DFT results

## rhombohedral Y3VO6 (space group R-3)
r2SCAN+U results
swelling on filling with Li: 1.7 %
mean voltage on filling with Li: 0.02 V
energy above rivals once filled with Li: 80 meV per atom
Li atoms taken up per formula unit: 0.5
mean binding energy of Li in the voids: 0.02 eV

## BiNb2O6F (space group Imma)
DFT-r2SCAN results
density: 5.91 g/cm³
cohesive energy: 5.82 eV/atom

## GaAl2N3 (space group Cmc21)
a learned potential, at 300 K with vibrations, on a structure that the potential relaxed and DFT didn't results
volume at 300 K with vibrations by a learned potential: 10.77 Å³ per atom

## tetragonal Mg5TeSe4 (space group I-4m2)
r2SCAN+rVV10 results
formation energy: -1.4 eV/atom

## cubic Cu7Si (space group Fm-3m)
DFT-r2SCAN results
net magnetic moment: 0.0 μB/atom

## cubic SrLa2O4(111) slab (space group Fd-3m)
DFT-r2SCAN results
surface energy: 1.0 J/m2

## cubic Hf2Rh (space group Fd-3m)
DFT-r2SCAN results
formation energy: -0.6 eV/atom
measured: formation enthalpy -201 kJ/mol (give or take 0.016)

## V6GeSi (space group Pm-3)
DFT-r2SCAN results
remark: the magnetic order is undecided
largest atomic moment: 0.16 μB
magnetisation: 0.15 T
size of the spin polarisation at Fermi level: 43 %
lead of parallel spins over the best other order: 4 meV per magnetic atom

## orthorhombic Th2NiZnGe2(110) slab (space group Pmm2)
DFT-r2SCAN results
work function: 3.5 eV

## monoclinic TlSrF5 (space group C2/c)
DFT-r2SCAN results
electronic permittivity by r2SCAN: 2.78

## NiAs-type MnSb, species: H2O O2
DFT-r2SCAN results
energy given off on taking up H2O: 0.86 eV per molecule
mass that the first step takes up as H2O: 10.2 %
energy given off on taking up O2: 6.70 eV per molecule
mass that the first step takes up as O2: 9.1 %

## orthorhombic KO2 (space group Immm)
DFT-r2SCAN results
formation energy: -0.9 eV/atom
measured: KO2 (I4/mmm): formation enthalpy -280 kJ/mol (298 K)

## orthorhombic HfZr2Rh3(110) slab (space group Immm)
DFT-r2SCAN results
surface energy: 1.9 J/m2

## orthorhombic LaGe (space group Pnma)
the RPA on formation and cohesion (on r2SCAN's orbitals) results
formation energy by the RPA: -0.88 eV per atom

## orthorhombic ScNiSn (space group Pnma)
DFT-r2SCAN results
shear modulus: 44 GPa
Young's modulus: 115 GPa

## cubic Dy4NiAl(331) slab (space group F-43m), spin polarization neglected
DFT-r2SCAN results
surface energy: 1.3 J/m2